Crystal & Symmetry & Method & Mean atomic volume [A^3/atom] & lab value \\
\hline
tetragonal HfPN & P4/nmm & DFT (PBEsol) & 12.4 & - \\
tetragonal TaVO$_{5}$ & P4/n & r2SCAN+U+rVV10 & 12.6 & TaVO5 (Pnma): volume 16.19 Å³/atom (diffraction) \\
tetragonal ZrTa$_{2}$N & P4/nmm & r2SCAN meta-GGA & 15.4 & - \\
SeS & P3121 & r2SCAN meta-GGA & 28.4 & - \\
monoclinic Cu$_{4}$NiRh$_{2}$SnO$_{8}$ & P2/m & r2SCAN+U & 11.9 & - \\
tetragonal Na$_{2}$N & I4/mmm & r2SCAN+rVV10 & 22.9 & - \\
reidite (ZrSiO$_{4}$) & I4$_{1}$/a & DFT (PBEsol) & 9.8 & volume 10.09 Å³/atom (diffraction) \\
HfMnCo4Al2 & P4/mmm & r2SCAN meta-GGA & 12.4 & - \\
tetragonal AlCrZr$_{12}$N$_{16}$ & P4/mmm & DFT (PBEsol) & 11.9 & - \\
rhombohedral Sn$_{7}$GeSe$_{16}$ & R$\bar{3}$m & r2SCAN meta-GGA & 26.8 & - \\
hexagonal Ba$_{2}$FeScO$_{6}$ & P6$_{3}$mc & r2SCAN+U & 13.8 & - \\
melilite-type Ca$_{2}$BeSi$_{2}$O$_{7}$ & - & r2SCAN meta-GGA & 11.4 & volume 11.50 Å³/atom (diffraction) \\